Computed values

Calculations on KCr2O2N (R-3m) with r2SCAN yield a net magnetic moment of 0.00 μB per atom. With PBE, we obtain for orthorhombic BaMn2S3 (Cmcm) a net magnetic moment of 0.00 μB per atom. Calculations on tetragonal LaCoSiH (P4/nmm) with r2SCAN yield a net magnetic moment of 0.00 μB per atom. Calculations on orthorhombic K2IrH7 (Imm2) with r2SCAN yield a net magnetic moment of 0.00 μB per atom. Calculations on KSi2O3F3 (F-43m) with r2SCAN yield a net magnetic moment of 0.00 μB per atom. Calculations on orthorhombic antimony selenoiodide (Pnma) with PBE yield a net magnetic moment of 0.00 μB per atom. Calculations on tetragonal Ta3WMo2N2 (P4mm) with PBE yield a net magnetic moment of 0.00 μB per atom. With r2SCAN, we obtain for LiCuRe2O8 (F-43m) a net magnetic moment of 0.00 μB per atom. With PBE, we obtain for SrYbSc2O5 (Cmcm) a net magnetic moment of 0.00 μB per atom. Calculations on hexagonal Zr6CuIn2 (P-62m) with r2SCAN yield a net magnetic moment of 0.00 μB per atom. With r2SCAN, we obtain for rhombohedral Hf4Ta3N8 (R-3m) a net magnetic moment of 0.00 μB per atom. With r2SCAN, we obtain for orthorhombic Y3Ni3BiSb2 (Imm2) a net magnetic moment of 0.00 μB per atom. With r2SCAN+rVV10, we obtain for rhombohedral In6RhCl3 (R-3c) a net magnetic moment of 0.00 μB per atom. With r2SCAN, we obtain for LaTiSe3 (Cmcm) a net magnetic moment of 0.00 μB per atom. With r2SCAN+rVV10, we obtain for Li2MgCl4 (I-42m) a net magnetic moment of 0.00 μB per atom. With PBE, we obtain for D019 Fe3Sn a net magnetic moment of 1.73 μB per atom. In the lab, it shows a net moment of 1.7 μB/atom (at 2 K, by SQUID magnetometry, on a single crystal). Calculations on orthorhombic TaIrB (Pnma) with PBE yield a net magnetic moment of 0.00 μB per atom. Calculations on cubic MnRhTe (F-43m) with PBE yield a net magnetic moment of 1.34 μB per atom. Calculations on Co3Ni2Pt (P-62m) with r2SCAN yield a net magnetic moment of 1.27 μB per atom. With PBE, we obtain for hexagonal LaPt4B (P6/mmm) a net magnetic moment of 0.00 μB per atom. With PBE, we obtain for tetragonal SrZrN2 (P4/nmm) a net magnetic moment of 0.00 μB per atom. With r2SCAN+rVV10, we obtain for cubic BaRhBi (P2_13) a net magnetic moment of 0.00 μB per atom. Calculations on tetragonal Mn2SnO6 (P4_2/mnm) with r2SCAN yield a net magnetic moment of 0.00 μB per atom. With PBE, we obtain for tetragonal CuBe3 (P-4m2) a net magnetic moment of 0.00 μB per atom. Calculations on rhombohedral Rb4AuF5 (R-3m) with r2SCAN yield a net magnetic moment of 0.00 μB per atom. Calculations on KNaSrSn (F-43m) with r2SCAN yield a net magnetic moment of 0.00 μB per atom. With r2SCAN, we obtain for cubic Sc2OsGa (Fm-3m) a net magnetic moment of 0.00 μB per atom. Calculations on monoclinic Zr2Os2Si (C2/c) with PBE yield a net magnetic moment of 0.00 μB per atom. Calculations on rhombohedral InSbTe2 (R-3m) with PBE yield a net magnetic moment of 0.00 μB per atom. Calculations on NbB (Pnma) with PBE yield a net magnetic moment of 0.00 μB per atom. With r2SCAN, we obtain for Mg3SiO4F2 (Pnma) a net magnetic moment of 0.00 μB per atom. Calculations on rhombohedral lutetium oxychloride (R-3m) with r2SCAN yield a net magnetic moment of 0.00 μB per atom.